First-principles data

formula & symmetry & system & method & average volume per atom [A^3/atom] & measured \\
\hline
Ag$_{5}$Al$_{6}$ & Immm, no. 71 & - & r²SCAN & 17.1 & - \\
In$_{3}$Li & Pm-3m, no. 221 & - & r²SCAN & 22.9 & - \\
TiAu6Sn & C2/m & +1.5% biaxial strain in the (001) plane & GGA-PBEsol & 17.6 & - \\
AgGa2PSe2 & I-4m2 & -0.5% biaxial strain in the (001) plane & r²SCAN & 23.1 & - \\
fluorite-type platinum dialuminide & - & - & HSE06 & 17.1 & volume 17.20 Å³/atom (diffraction) \\
Al$_{2}$OSc$_{6}$ & Fm-3m, no. 225 & - & LDA & 17.9 & - \\
strontium oxide & Pm-3m, no. 221 & - & rigid-ion Morse (force field) & 14.9 & SrO (Fm-3m): volume 17.01 Å³/atom (diffraction) \\
Ti$_{2}$ZnZr$_{2}$ & Cmmm, no. 65 & - & SOGGA & 18.2 & - \\
ClHSTi & R3m, no. 160 & - & CHGNet 0.3.0+D3(BJ) (machine-learned potential) & 14.7 & - \\
NiWP2 & P63/mmc & - & HSE06 & 13.2 & - \\
Ga$_{2}$PSb & P3m1, no. 156 & ordered P3m1 structure with 12% unlike-atom pairs & GGA-PBEsol & 24.2 & - \\
TiW2AlC2 & P63/mmc & +3% biaxial strain in the (0001) plane & GGA-PBEsol & 12.4 & - \\
N$_{7}$Nb$_{2}$Ti$_{3}$V$_{2}$ & R3m, no. 160 & +0.75% equibiaxial strain in (0001) & PET-MAD-S 1.6 (machine-learned potential) & 9.7 & - \\
EuGe$_{3}$Rh & I4mm, no. 107 & - & PET-OMat-S (machine-learned potential) & 20.1 & - \\
tungsten carbide & P6$_{3}$/mmc, no. 194 & - & rSCAN & 10.5 & WC (P-6m2): volume 10.38 Å³/atom (300 K, diffraction) \\
NiRu$_{7}$Si$_{6}$V$_{2}$ & Fmm2, no. 42 & -0.75% equibiaxial strain in (001) & GGA-PBEsol & 12.3 & - \\